PET-OMAD-S (machine-learned potential) run on ε-Ag3Sn (Pmmn) finished: atomic volume = 18 Å³/atom; vs lab value: volume 18.49 Å³/atom (diffraction)
PET-MAD-S 1.6 (machine-learned potential) run on V2WC3 (P-62c) finished: atomic volume = 10 Å³/atom
PBE run on ordered Mg0.5Zn0.5SiO3 (R3) finished: atomic volume = 9 Å³/atom
rev-vdW-DF2 run on ordered W0.5Mo0.5O3 (Pmn2_1) finished: atomic volume = 13 Å³/atom
MACE-MPA-0 (machine-learned potential) run on Pd3NiGe2Si2 (Pm) finished: atomic volume = 15 Å³/atom
PET-OMat-S (machine-learned potential) run on Nb3Ga2 (P4/mbm) finished: atomic volume = 17 Å³/atom; vs lab value: volume 16.77 Å³/atom (diffraction)
rev-vdW-DF2 run on In3AlP2As2 (Pm) finished: atomic volume = 26 Å³/atom
PBEsol run on Rh2O3(II)-type Al2O3 finished: atomic volume = 8 Å³/atom; vs lab value: Al2O3 (R-3c): volume 8.47 Å³/atom (diffraction)
PBE run on CoNi3O6 (R3) finished: atomic volume = 9 Å³/atom
MACE-MPA-0 (machine-learned potential) run on CoAg (P-6m2) finished: atomic volume = 15 Å³/atom
PBE run on wurtzite GaP (P63mc) finished: atomic volume = 21 Å³/atom; vs lab value: GaP (F-43m): volume 20.24 Å³/atom (diffraction)
vdW-DF2 run on cubic BaSnO3 (Pm-3m) finished: atomic volume = 16 Å³/atom; vs lab value: volume 13.87 Å³/atom (diffraction)
PBEsol run on AlGa3PBi2Sb (Cm) finished: atomic volume = 28 Å³/atom
LDA run on TaNbW2S4Se4 (P-6m2) finished: atomic volume = 19 Å³/atom
SevenNet-l3i5 (machine-learned potential) run on YScO3 (R3c) finished: atomic volume = 13 Å³/atom
PW91 run on M'-YTaO4 (P2/c) finished: atomic volume = 13 Å³/atom; vs lab value: volume 12.25 Å³/atom (diffraction)